1. Co2IrNi3Ga2 (P-4m2): PBEsol+SOC density of states within about 0.2 eV of the Fermi level 0.932 states/eV per atom, largest spin moment on one atom 1.454 μB, largest orbital moment on one atom, in size 0.095 μB
2. tetragonal Cs$_{2}$GeCl$_{5}$Br (I4mm), +1.5% [001] uniaxial strain: HSE mean transverse strain -0.399 %
3. orthorhombic TiNbMo$_{5}$ (Fmm2), +1% [010] uniaxial strain: v2-sregTM density of states within about 0.2 eV of the Fermi level 0.834 states/eV per atom
4. La6SiC2I6 (C2/m): SevenNet-l3i5+D3(BJ) (machine-learned potential) lowest optical phonon at the zone centre (negative if imaginary) 45.90 cm⁻¹
5. orthorhombic LaTaO$_{4}$ (Pbca), under biaxial strain of +2.4% in the (001) plane: DD-r2SCANH calculated band gap 5.20 eV
6. rhombohedral Ca$_{3}$Ni$_{7}$SiGe (R-3m), R-3m ordering, 100% unlike pairs: HSE calculated band gap 0.00 eV
7. orthorhombic TiCl$_{2}$ (Fmm2), (010) biaxial strain, ε$_{∥}$ = +1%, ε$_{⊥}$ = 0: OFR2 (remark: doubtful) hole mass (harmonic mean over directions) 0.895 m_e
8. SnF4 (C2/c): GW (G₀W₀@r2SCAN) calculated smallest direct gap 6.696 eV
9. tetragonal Ta$_{4}$FeP (P4/mcc): PBEsol+DMFT largest lasting moment of a d shell in the paramagnet 0.200 μB, largest instantaneous moment of a d shell 1.731 μB, mass enhancement of the quasiparticles 1.080
10. cubic La$_{6}$In$_{2}$C (Fm-3m), under an applied pressure of 6 GPa: LDA calculated band gap 0.00 eV
11. Ti3Cr3CN5 (P3m1): r2SCAN+rVV10 density of states within about 0.4 eV of the Fermi level 0.364 states/eV per atom, spin polarisation near the Fermi level 36.62 %, largest spin moment on one atom 2.875 μB
12. triclinic CuV$_{2}$O$_{6}$ (P-1), -1% [001] uniaxial strain: HSE lattice constant a 3.606 Å, lattice constant b 5.065 Å, lattice constant c 6.727 Å, density 3.697 g/cm³, mean distance to the nearest neighbour 1.719 Å, shortest distance from O to its first shell of neighbours 1.629 Å; vs lab value: CuV2O6 (P-1): a = 3.543 Å (diffraction, on the paper's own axes)
13. Mn3Pd4In (I4/mmm): PET-OMat-S (machine-learned potential) (remark: not the ground state) elastic constant C44 73.02 GPa, Poisson's ratio (Hill average) 0.362, longitudinal speed of sound in a polycrystal 4.322 km/s, transverse speed of sound in a polycrystal 2.011 km/s, elastic Debye temperature 268.9 K
14. CsBiTe2 (R3m): r²SCAN energy of formation -0.73 eV/atom
15. cubic HfRuNi$_{4}$ (F-43m): r²SCAN calculated band gap 0.00 eV
16. monoclinic CaBiSe$_{2}$Br (C2/m): GGA-PBEsol hole mass (harmonic mean over directions) 1.679 m_e
17. tetragonal Cu$_{2}$CaSiTe$_{4}$ (I-42m): GGA-PBEsol (remark: without LO-TO splitting) top optical phonon 355 cm-1
18. orthorhombic BaBiCuSe$_{3}$ (Cmcm), same cell size and shape as BaBiCuTe$_{3}$: r²SCAN calculated smallest direct gap 0.789 eV
19. C2H6Cd (P21/c): r2SCAN+D3(BJ) volume 10.1 Å³/atom
20. CaFeSb2O6 (R3): HSE12s calculated band gap 2.07 eV
21. monoclinic CuIrI$_{6}$ (C2/m): optPBE-vdW density of states within about 0.2 eV of the Fermi level 0.790 states/eV per atom
22. orthorhombic Fe$_{5}$PtPdNi$_{3}$ (Amm2): PET-OMat-S (machine-learned potential) lowest optical phonon at the zone centre (negative if imaginary) 94.40 cm⁻¹
23. orthorhombic Cu$_{2}$InBi$_{3}$ (Amm2): r²SCAN energy of formation 0.24 eV/atom
24. cubic Pb$_{2}$AlNbO$_{6}$ (Fm-3m), +2.4% [110] uniaxial strain: GGA-PBEsol (remark: doubtful) mean electron mass 0.30 m_e